Calculated properties

compound & symmetry & theory & remark & average volume per atom [Å3/atom] & measured \\
\hline
Sc$_4$SiSe$_3$ & I4/mmm & r²SCAN & - & 20.4 & - \\
ordered In$_{0.75}$Ga$_{0.25}$As$_{0.5}$Sb$_{0.25}$P$_{0.25}$ & C2 & MACE-MPA-0 (machine-learned potential) & - & 28.7 & - \\
Ge8SnSi & Cm & GGA-PBEsol & - & 23.5 & - \\
IrTaGe & F$\bar{4}$3m & GGA-PBEsol & - & 17.7 & - \\
Mn$_2$ZrP$_2$ & I4/mmm & MACE-MPA-0 (machine-learned potential) & doubtful: it relaxed to a cell whose proportions differ from the given one's by over 8% & 13.3 & - \\
ordered Ta$_{0.75}$Nb$_{0.25}$NO & Cm & r²SCAN & - & 13.5 & - \\
BiSn$_2$Sr$_2$ & Cmmm & PET-OMAD-S (machine-learned potential) & - & 32.5 & - \\
MoYN$_3$ & C2/c & PET-MAD-S 1.6 (machine-learned potential) & - & 15.0 & - \\
ZrSnSe4 & Pmn21 & r2SCAN+D3(BJ) & - & 26.3 & - \\
FrCuO & Cmcm & GGA-PBEsol & - & 26.3 & - \\
CaCoO2 & Cmmm & r2SCAN+rVV10 & - & 11.8 & - \\
Hg$_2$CdSe$_2$Te & Cmc2$_1$ & GGA-PBEsol & - & 30.5 & - \\
GaAgTe$_2$ & P2$_1$/c & HSE & - & 30.5 & GaAgTe2 (I-42d): volume = 29.51 Å³/atom (diffraction) \\
WTi$_4$ & P2$_1$/m & GGA-PBEsol & - & 16.2 & - \\
PtNa$_2$Se$_2$ & Cmc2$_1$ & MACE-MPA-0 (machine-learned potential) & - & 23.0 & - \\
Ni$_2$LaMgP$_2$ & P$\bar{3}$m1 & r²SCAN & - & 16.0 & - \\
ordered Cd$_{0.5}$Hg$_{0.25}$Zn$_{0.25}$Te & P1 & vdW-DF3-opt1 & - & 33.1 & - \\
AlYMgGe$_2$ & P3m1 & PET-OMat-S (machine-learned potential) & - & 22.1 & - \\
Ag$_4$Ti & Immm & r2SCAN+D3(BJ) & - & 16.6 & - \\
Cu$_4$AgPt$_2$ & R3m & EAM (force field) & - & 13.3 & - \\
ordered Al$_{0.5}$In$_{1.5}$Ge$_2$O$_7$ & R$\bar{3}$m & MACE-MPA-0 (machine-learned potential) & - & 10.6 & - \\
Zn$_3$ScMg & Cmcm & r²SCAN & - & 17.4 & - \\
Cr$_2$W$_6$V$_3$ & C2/m & PET-OMat-S (machine-learned potential) & - & 14.7 & - \\
VTiHf$_2$O$_8$ & Imm2 & r²SCAN & - & 11.3 & - \\